DFT results

At the a model fitted to full electron-phonon transport (PBEsol, on bands fitted to HSE06's) level, tetragonal Zn4SiO6 (No. 82) (carriers: electrons) shows a maximum n-type power factor (direction-averaged, from a model fitted to full matrix elements) of 2.5 μW/(cm K²).
At the DFT (r2SCAN) level, tetragonal SnInSbO6 (100) (No. 102) shows a surface energy of 1.36 J/m2.
According to hybrid DFT (HSE06), tetragonal MoVO5 (No. 129) (remark: the magnetic order is undecided) has a maximum atomic magnetic moment μ_max of 0.66 μB and a magnetisation μ0M of 0.00 T. In the lab, MoVO5 (P4/n) shows an ordered moment of 0.41 μB (for V, 2 K, neutron powder diffraction).
At the scattering in proportion to the density of states in r²SCAN with spin-orbit coupling level, monoclinic ordered CdSbAs0.25P0.75 (No. 5) (temperature: 600, doping: 19) shows an n-type Seebeck coefficient S (10¹⁹ cm⁻³, 600 K, DOS-proportional scattering) of -306 μV/K and a p-type Seebeck coefficient S (10¹⁹ cm⁻³, 600 K, DOS-proportional scattering) of 260 μV/K.
At the r²SCAN+rVV10 level, triclinic CuAg3Si2Te6 (No. 1) shows a magnetization M of 0.00 Bohr magnetons per atom.
At the DFT (r2SCAN) level, hexagonal RaSiO3 (No. 194) (temperature: 300) shows a lattice thermal conductivity along the c axis at 300 K (BTE, r2SCAN) of 46.36 W m⁻¹ K⁻¹.
At the hybrid DFT (HSE06) level, rhombohedral ordered Au3Sn0.5Ge1.5Si3P6 (No. 160) shows a calculated minimum direct energy gap of 0.68 eV.
According to PBE0, of the electrons alone, at long wavelengths, AcZrNbO6 (P2/m) has a Δn of 0.167 and an optical index n of 1.976.
At the r²SCAN+rVV10 level, MgSb2Se2S2 (P63mc) shows a heat of formation of -0.65 eV per atom.
At the r²SCAN+rVV10 level, orthorhombic ordered Zn6Ga0.5Al1.5Sb4Te5 (No. 18) shows a calculated density of 5.34 g cm⁻³, an energy relative to the most stable decomposition products of 25 meV per atom and an E_coh per atom of 2.76 eV per atom.
At the r²SCAN+U, harmonic level, orthorhombic TiAl2BeO6 (No. 62) shows a lowest q = 0 optical phonon wavenumber at the r2SCAN+U level (negative for an unstable mode) of 168 cm^-1, a r2SCAN+U wavenumber of the highest optical mode at Γ excluding the non-analytical term of 908 cm^-1, a lowest vibrational frequency among modes that double the unit cell (r2SCAN with Hubbard U, negative for an unstable mode) of 96 cm^-1, a lowest phonon frequency ω_min in r2SCAN+U (negative if imaginary, otherwise set to 0) of 0 cm^-1, an ω_max (r2SCAN+U) of 1008 cm^-1 and a centroid of the r2SCAN+U phonon DOS of 498 cm^-1.
According to DFT (r2SCAN), ScZr2N3 (P63mc) has a calculated density of 6.30 g cm⁻³, an energy relative to the most stable decomposition products of 5 meV per atom, an E_coh per atom of 7.01 eV per atom and a Fermi-level density of states of 0.13 per eV per atom.
According to r²SCAN+rVV10, cubic ordered In0.25Al0.75As (No. 215) (temperature: 300) has a largest eigenvalue of κ_lat (r2SCAN, phonon BTE, T = 300 K) of 30.44 W m⁻¹ K⁻¹, an isotropic average of the lattice thermal conductivity tensor at 300 K without isotopic disorder (phonon Boltzmann equation, r2SCAN meta-GGA) of 30.52 W m⁻¹ K⁻¹, a relative weight of four-phonon processes in the scattering of heat-conducting phonons at 300 K (r2SCAN Boltzmann transport) of 13.1 %, a Λ50 at 300 K (phonon BTE, r2SCAN) of 265.3 nm, a κL along a at 300 K (BTE, r2SCAN) of 30.44 W m⁻¹ K⁻¹ and a κL along b at 300 K (r2SCAN, phonon BTE) of 30.44 W m⁻¹ K⁻¹.
At the DFT (r2SCAN) level, tetragonal Ti3Li2O6 (No. 141) shows a V/N of 9.3 A^3/atom.
At the DD-r²SCANH with spin-orbit coupling level, tetragonal Cd2BF4As (No. 122) shows a DD-r2SCANH minimum direct gap minus fundamental gap of 0.16 eV.
At the r²SCAN+rVV10 level, trigonal In4C6Te5 (No. 156) shows a V/N of 24.8 A^3/atom.
At the r²SCAN+rVV10 level, monoclinic In3ZnAs3Te (No. 8) shows a magnetization M of 0.00 Bohr magnetons per atom.
At the DFT (r2SCAN) level, LaRu4P12 (Im-3) shows a V/N of 15.5 A^3/atom.
At the r²SCAN+rVV10, from the optical spectrum level, orthorhombic Si3C4 (No. 55) shows a free-carrier plasma energy of 2.07 eV.
At the r²SCAN+rVV10 level, Ba2Sr4Er3Nb3O18 (C2/m) (remark: 4f levels left out) shows a calculated energy band gap of 3.72 eV.
At the DFT (r2SCAN) level, cubic In2LiS4 (No. 227) shows a V/N of 22.0 A^3/atom.
At the r²SCAN+rVV10 level, trigonal ZrInSe3 (No. 164) shows a heat of formation of -1.19 eV per atom.
According to hybrid DFT (HSE06), tetragonal Zn6GeO8 (No. 111) has a calculated energy band gap of 3.02 eV.
According to r²SCAN+rVV10, tetragonal In2GeSe (No. 122) has a magnetization M of 0.00 Bohr magnetons per atom.
At the DFT (r2SCAN) level, CuNbN2 (R-3m) shows a V/N of 12.4 A^3/atom.
At the DFT (r2SCAN) level, monoclinic Tl2GeS4 (No. 14) shows an electronic part of the relative permittivity at the r²SCAN level of 6.61.
According to Boltzmann equation in r²SCAN+U, rhombohedral FeAlB2O6 (No. 148) (temperature: 300, grain: 20) (remark: without scattering by spins) has an average lattice thermal conductivity at 300 K from the Boltzmann transport equation with r2SCAN+U of 21.06 W m⁻¹ K⁻¹, a smallest principal value of the lattice thermal conductivity tensor at 300 K from the Boltzmann transport equation with r²SCAN+U of 19.00 W m⁻¹ K⁻¹, a κL,max/κL,min at 300 K from the r²SCAN+U phonon BTE of 1.16 and an average lattice thermal conductivity at 300 K for a grain size of 20 nm (r2SCAN+U) of 7.8 W m⁻¹ K⁻¹.
At the r²SCAN+U level, orthorhombic PtCuO2 (No. 53) shows a magnetization M of 0.00 Bohr magnetons per atom.
At the DFT (r2SCAN) level, hexagonal Ta3BiS6 (No. 182) shows an incompressibility of 71 GPa.
According to DFT (r2SCAN), rhombohedral Ti4Al3ScO12 (No. 146) has a calculated density of 4.28 g cm⁻³ and an E_coh per atom of 6.60 eV per atom.
According to G₀W₀@r²SCAN, tetragonal Ti2HfO6 (No. 141) (gap: G0W0) has a minimum vertical gap from one-shot GW before the excitonic correction of 4.07 eV.
At the DFT (r2SCAN) level, Bi3MgZn2O8 (P-1) shows an incompressibility of 77 GPa.